r²SCAN gives Hf at the Mg position (Hf_Mg) in rock-salt magnesium monoxide (1-in-27 replacement) (remark: doubtful) a maximum local spin moment of 0.800 μB.
HISS gives a neutral Te-on-Pd antisite (Te_Pd) (site 3 of 5) in Pd14CrTe in P4/mmm (cell size N_atoms = 32) a maximum local spin moment of 3.699 μB.
DFT-LDA gives chromium antimony triselenide (CrSbSe3) in Pnma a maximum local spin moment of 3.339 μB.
HISS predicts that a freestanding sheet of CdI2-type vanadium dibromide (4-layer) (remark: not the ground state) has a maximum local spin moment of 2.755 μB.
r²SCAN predicts that rosiaite-type manganese(II) antimonate has a maximum local spin moment of 4.490 μB. In experiments on MnSb2O6 (trigonal chiral P321), the ordered moment is 4.6 μB (for Mn, 2.6 K, neutron powder diffraction).
GGA-PBEsol predicts that AlFeF6 in P-31c has a maximum local spin moment of 4.070 μB.
r²SCAN predicts that Ni at the Co position (Ni_Co) (8-fold site) in Al2Co3Fe in P4/mmm (1-in-12 replacement) has a maximum local spin moment of 2.967 μB.
HSE12s predicts that Ti2VO6 in Pnnm has a maximum local spin moment of 0.836 μB.
HSEsol predicts that a (001) slab of CuAgCo in C2/m (13.5 Å thin film) (remark: doubtful: the cells may be in different spin or electronic states, so their differences needn't come from the stated change) has a maximum local spin moment of 2.026 μB.
HSE gives a (001) slab of MnBa2O4 in I4/mmm (13.1 Å thin film) (remark: not the ground state) a maximum local spin moment of 2.740 μB.
HSE gives Mn at the Ti position (Mn_Ti) (site 2 of 2) in Ti3La4O12 in R-3 (1-in-6 replacement) (remark: doubtful: differences from other cells or methods may come from unequal k-meshes, smearings or other settings) a maximum local spin moment of 2.705 μB.
r²SCAN gives a (10-10) slab of V3Ag2S6Se in P-62m (9.4 Å thin film) (remark: doubtful) a maximum local spin moment of 1.406 μB.